Computed values

* anatase titanium dioxide in I41/amd: Buckingham (force field) volume 11.3 Å³/atom; vs experiment: volume 11.35 Å³/atom (298 K, diffraction)
* CsAu (cesium auride) in Pm-3m, -2.25% uniaxial deformation along [111]: DFT (LDA) volume 32.9 Å³/atom; vs experiment: unstrained CsAu (Pm-3m): volume 38.71 Å³/atom (diffraction)
* PtNi3Ge2Si2 in Pm: DFT-PBEsol volume 13.3 Å³/atom
* spinel manganese thiochromite: DFT-PBEsol (remark: not the ground state) volume 17.7 Å³/atom; vs experiment: volume 18.45 Å³/atom (diffraction)
* KNiO4Sn in Pnma: PBE+U volume 16.0 Å³/atom
* ordered Si0.5Ge0.5 in I-4m2: DFT (LDA) volume 16.3 Å³/atom
* CoF4Li in I41/amd: PBE+U volume 12.5 Å³/atom; vs experiment: CoF4Li (P21/c): volume 10.61 Å³/atom (diffraction)
* Zr2VRe3 in P63/mmc: DFT-PBE volume 17.3 Å³/atom
* F6KMn2Rb in Fm-3m: CHGNet 0.3.0+D3(BJ) (machine-learned potential) volume 15.4 Å³/atom
* Sr3Ta2S7 in C2/m, at 1 GPa: DFT-PBEsol volume 22.6 Å³/atom
* Na2FBr in P4/mmm: DFT-PBEsol volume 20.6 Å³/atom
* S6Sn2Ti in P-3m1: PBE+D3(BJ) volume 21.1 Å³/atom
* TiS2 in P-3m1: DFT (LDA) volume 17.2 Å³/atom; vs experiment: volume 19.14 Å³/atom (diffraction)
* Ce2In2LiZn in P-6m2: DFT-PBE volume 23.7 Å³/atom
* Au (gold) in C2/m: MS2 volume 16.9 Å³/atom; vs experiment: Au (Fm-3m): volume 16.96 Å³/atom (diffraction)
* NiPt6Ge in P4/mmm: SevenNet-0 (machine-learned potential) volume 15.0 Å³/atom